DFT results

Zn5(CN2)4(OH)F in Imm2 was studied in r2SCAN+rVV10, where its volume equals 13 Å³ per atom.
HgI2Cl in P1 was studied in rev-vdW-DF2, where its volume equals 36 Å³ per atom.
Zn2SiAs5 in I-42m was studied in r²SCAN, where its volume equals 23 Å³ per atom.
Co2Pt in I4/mmm was studied in r²SCAN, where its volume equals 13 Å³ per atom.
Cr2MnC3 in P-62m (spin polarisation off) was studied in r²SCAN, where its volume equals 8 Å³ per atom.
Within r2SCAN+U, Ti8O13 in R-3 is found to have a volume of 12 Å³ per atom.
TcRu2RhB4 in P-6m2 was studied in PBEsol, where its volume equals 10 Å³ per atom.
PdSn2O6 in P4_2/mnm was studied in r²SCAN, where its volume equals 12 Å³ per atom.
CaLaC4 in P4/mmm was studied in r²SCAN, where its volume equals 17 Å³ per atom.
Within r²SCAN, Sc2GeSe2 in P4/nmm is found to have a volume of 21 Å³ per atom.
Within r2SCAN+rVV10, Cs2In2TeS3 in C2/c is found to have a volume of 34 Å³ per atom.
CsMn2FeO6 in C2/m was studied in r2SCAN+U, where its volume equals 16 Å³ per atom.
BaSrBiInO6 in P21 was studied in r²SCAN, where its volume equals 15 Å³ per atom.
Within r2SCAN+rVV10, Hg2GaCl5 in P2/c is found to have a volume of 27 Å³ per atom.
Within r²SCAN, MgIn2Ga2O7 in P63mc is found to have a volume of 12 Å³ per atom.
Rb3ScTe3 in C2/m was studied in r²SCAN, where its volume equals 46 Å³ per atom.
Within r²SCAN, barium dioxide in Pnnm is found to have a volume of 18 Å³ per atom. In experiments on BaO2 (I4/mmm), the volume is 16.52 Å³/atom (diffraction).
Bi17Te2 in R-3m was studied in r2SCAN+rVV10, where its volume equals 35 Å³ per atom.
Within rev-vdW-DF2, YSnGe in Cmcm is found to have a volume of 24 Å³ per atom.
K4ZnMnV4O14 in C2/m was studied in r2SCAN+U, where its volume equals 17 Å³ per atom.
Within r²SCAN, HfSi2O6 in C2/c is found to have a volume of 13 Å³ per atom.
Within optB86b-vdW, LiAgBi2O4 in Iba2 is found to have a volume of 15 Å³ per atom.
InSi2P in Pmn21 was studied in r2SCANh, where its volume equals 23 Å³ per atom.
Within r2SCAN+rVV10, CuBi in Pmma is found to have a volume of 22 Å³ per atom.
Within r²SCAN, GaSi2P in R3m is found to have a volume of 20 Å³ per atom.
Within r²SCAN, Sr2PtAs2 in Immm is found to have a volume of 25 Å³ per atom.
Within r²SCAN, ScHfSiAs in R3m is found to have a volume of 20 Å³ per atom.
LuHgF5 in P6_3/m was studied in PBE0, where its volume equals 20 Å³ per atom.
Within rev-vdW-DF2, Y3C12P2 in P-3m1 is found to have a volume of 13 Å³ per atom.
AgAuS2 in C2/m was studied in optB86b-vdW, where its volume equals 20 Å³ per atom.
Within vdW-DF-cx, HfOBr2 in Immm is found to have a volume of 25 Å³ per atom.
Cu6As4S9 in P2_1 was studied in r2SCAN+rVV10, where its volume equals 19 Å³ per atom. Measurements on Cu6As4S9 (P1) find a volume of 18.98 Å³/atom (diffraction).